YScAs₂ (No. 123) was studied in PET-MAD-S 1.6 (machine-learned potential), where its mean atomic volume equals 22.8 Å3/atom.
ε-InSe (P-6m2) was studied in LDA, where its mean atomic volume equals 28.2 Å3/atom.
Within WC, lithium niobate-type zinc metagermanate is found to have a mean atomic volume of 9.6 Å3/atom.
As measured, SiP2O7 (P63) has a volume of 11.48 Å³/atom (diffraction). silicon pyrophosphate (No. 14) was studied in PBEsol, where its mean atomic volume equals 9.5 Å3/atom.
Within PBEsol, HfSnS₄ (No. 74) is found to have a mean atomic volume of 22.8 Å3/atom.
Experimentally, AuTeI (P21/c) has a volume of 32.36 Å³/atom (diffraction). AuTeI (P21/c) was studied in r2SCAN, where its mean atomic volume equals 35.1 Å3/atom.
As measured, AuBe (P213) has a volume of 12.71 Å³/atom (diffraction). Within PET-OMAD-S (machine-learned potential), AuBe (No. 198) is found to have a mean atomic volume of 12.6 Å3/atom.
GeSi₅N₈ (No. 6) was studied in PBE, where its mean atomic volume equals 10.9 Å3/atom.
Hf₂GeSiO₈ (No. 5) was studied in PBEsol, where its mean atomic volume equals 23.8 Å3/atom.
Within r2SCAN, InGaS3 (Cc) is found to have a mean atomic volume of 24.6 Å3/atom.
Experimentally, GaN (P63mc) has a volume of 11.52 Å³/atom (diffraction). Within PBEsol, wurtzite GaN (P63mc) is found to have a mean atomic volume of 11.4 Å3/atom.
In experiments on PbMoO4 (I41/a), the volume is 14.90 Å³/atom (diffraction). scheelite-type lead molybdate was studied in PBEsol, where its mean atomic volume equals 14.7 Å3/atom.
Within PBEsol, Mg4AsBr3Cl2 (P-62m) is found to have a mean atomic volume of 26.3 Å3/atom.
Within MACE-MPA-0 (machine-learned potential), FeTeS (No. 31) (remark: doubtful: it relaxed to a cell whose proportions differ from the given one's by over 8%) is found to have a mean atomic volume of 17.2 Å3/atom.
Within r2SCAN, InSn (No. 119) is found to have a mean atomic volume of 27.2 Å3/atom.
CoAgIr (No. 44) was studied in PET-OMat-S (machine-learned potential), where its mean atomic volume equals 14.8 Å3/atom.